DFT results

CaZnGe (No. 194), Al atom occupying a Zn lattice site (Al(Zn)), 1 in 8 / HSE / near-Fermi-level density of states (DOS, window half-width ≈ 0.4 eV): 0.253 states/eV per atom
SrMgGe3 (No. 63) / GGA-PBEsol / lattice parameter a: 4.298 Å / lattice parameter b: 26.41 Å / c-axis length: 4.038 Å / theoretical density: 4.779 g/cm3 / mean nearest-neighbor separation: 2.716 Å / min. internuclear distance: 2.482 Å
Ga5As3Sb2 (No. 119), (1 0 0) surface, 4.1 Å film / HSE / calculated Eg^dir: 1.537 eV [experiment: GaAs0.6Sb0.4 (alloy, F-43m): band gap 0.95 eV (298 K, E0 transition; flash-evaporated films and bulk samples, optical measurement)]
UNI, neutral missing N atom (v(N)) in a sheet, 24-atom cell / r²SCAN (remark: doubtful) / near-Fermi-level density of states (DOS, window half-width ≈ 0.4 eV): 0.658 states/eV per atom / spin polarisation near the Fermi level: 98.68 %
Sc8Bi3SbS4 (Fmm2) / PET-OMAD-S (machine-learned potential) / shear modulus (VRH average): 41.82 GPa / modulus of elasticity (Hill average): 105.4 GPa / highest Γ-point phonon frequency of the simulation cell: 280.1 cm⁻¹ / mixing energy relative to Sc2SbS and Sc2BiS in the Pmmn structure: 2.058 meV per atom / polycrystalline Poisson's ratio ν (Hill average): 0.260 / vL (polycrystal): 4.663 km/s
Nb2AgF12 (P-1) / r2SCAN-L / near-Fermi-level density of states (DOS, window half-width ≈ 0.4 eV): 0.199 states/eV per atom
InGa3N2As2 (No. 160), Si atom occupying a N lattice site (Si(N)) (next to 3 Ga and 1 In), 1 in 8 / r2SCAN+rVV10 / calculated occupied-unoccupied gap: 0.000 eV
Sr3LaRuZnO8 (No. 38) / GGA-PBEsol / average volume per atom: 13.6 Å^3/atom
NiCu2Al2, thin (010)-oriented layer, about 7 Å thick ({001} on the underlying tetragonal axes), with Sn for the outermost Al / DFT-LDA (remark: doubtful) / near-Fermi-level density of states (DOS, window half-width ≈ 0.2 eV): 0.450 states/eV per atom
In4AsSb3 (No. 2), neutral Sb antisite on the As site (Sb(As)), 32-atom cell / r²SCAN / near-Fermi-level density of states (DOS, window half-width ≈ 0.4 eV): 0.529 states/eV per atom
ScBN2 (No. 12), (0 0 1) surface, 4.9 Å film / GGA-PBEsol / electron work function: 4.57 eV
α-zinc orthovanadate, Cd atom occupying a Zn lattice site (Cd(Zn)) (site 1 of 2), 1 in 6 / r2SCAN+D3(BJ)-ATM / calculated max. energy gap near EF: 3.096 eV / calculated occupied-unoccupied gap: 3.096 eV [experiment: undoped Zn3V2O8 (Cmce): band gap 2.96 eV (powder, UV-vis absorption edge with integrating sphere)]
Sc4Ag2InAl (R-3m), (10-10) surface, 4.2 Å film / r²SCAN / mean nearest-neighbor separation: 2.812 Å / separation of the film's two opposite outermost atomic planes: 3.136 Å / min. internuclear distance: 2.681 Å
NaBa3SbO6 (No. 167), neutral missing Sb atom (v(Sb)), 44-atom cell / AM05 / calculated max. energy gap near EF: 3.011 eV / calculated occupied-unoccupied gap: 0.000 eV
Pt2S3Se, sheet / GGA-PBEsol / CBM depth below vacuum: 4.53 eV
BaSrCa2Te8 (No. 89) / r²SCAN / CBM effective mass: 0.43 m_e
ZrI2, Br substituting for I (site 1 of 2) in a sheet, 1 in 24 / HISS / CBM depth below vacuum: 3.69 eV
MgRh4ZnGa2 (No. 123), Hg atom occupying a Zn lattice site (Hg(Zn)), 1 in 4 / r²SCAN (remark: doubtful) / energy of substitution: 1.88 eV
2H-barium nickelate, Sr atom occupying a Ba lattice site (Sr(Ba)), 1 in 6 / HSE / calculated max. energy gap near EF: 3.132 eV / calculated occupied-unoccupied gap: 3.132 eV
FeIr3Ga2 (No. 123), (1 0 1) surface, 8.5 Å film / optB88-vdW / magnetic moment: 0.63 Bohr magnetons per atom
Ca3Mg4La (No. 123), neutral missing Mg atom (v(Mg)) (next to 4 Ca and 4 La), 32-atom cell / rev-vdW-DF2 / near-Fermi-level density of states (DOS, window half-width ≈ 0.4 eV): 0.987 states/eV per atom
CuSnSb (No. 156), neutral missing Sb atom (v(Sb)), 27-atom cell, from the pure elements / SevenNet-l3i5 (machine-learned potential) / formation enthalpy: 1.11 eV
Rb3RhH6 (No. 225), (1 1 0) surface, 6.1 Å film / HSE / surface energy σ: 0.28 J/m2
CaLaAl2Si2 (No. 164), neutral missing Ca atom (v(Ca)), 24-atom cell / GAM (remark: doubtful: it relaxed to a cell whose proportions differ from the given one's by over 8%) / near-Fermi-level density of states (DOS, window half-width ≈ 0.4 eV): 0.532 states/eV per atom
Ta8PdPt (No. 2) / EAM (force field) / aggregate shear-wave velocity VS: 1.923 km/s / Debye temperature from elastic constants: 246.4 K
Li3VOF5 (No. 1), neutral missing Li atom (Va(Li)) (site 1 of 3), 30-atom cell / DD-RSH-CAM / calculated occupied-unoccupied gap: 5.457 eV / net magnetic moment of the simulation cell (spin only): 2 Bohr magnetons / largest local magnetic moment (spin contribution): 0.868 Bohr magnetons
CePdAl3 (No. 107) / PET-OMat-S (machine-learned potential) / incompressibility: 86 GPa
Ni8Cu (No. 139), (1 1 0) surface, 5.2 Å film / GGA-PBEsol / magnetic moment: 0.63 Bohr magnetons per atom
MgBi2O6 (P42/mnm), Nb substituting for Mg, 1 in 4 / r2SCAN+D3(BJ)-ATM (remark: doubtful) / net magnetic moment of the simulation cell (spin only): 0.000 Bohr magnetons / largest local magnetic moment (spin contribution): 0.000 Bohr magnetons
CdZn3SeTe3 (R3m), Bi substituting for Te (site 3 of 3), 1 in 12 / DFT-LDA (remark: doubtful: the moment doesn't fit the electron count, so bands are partly filled on this k-mesh) / net magnetic moment of the simulation cell (spin only): 0.545 Bohr magnetons / largest local magnetic moment (spin contribution): 0.232 Bohr magnetons
antiperovskite Ba3SnO, S atom occupying an O lattice site (S(O)), 1 in 8 / r²SCAN (remark: doubtful) / energy of substitution: 2.03 eV
Ti2W (No. 139) / r²SCAN / lattice parameter a: 3.225 Å / c-axis length: 9.554 Å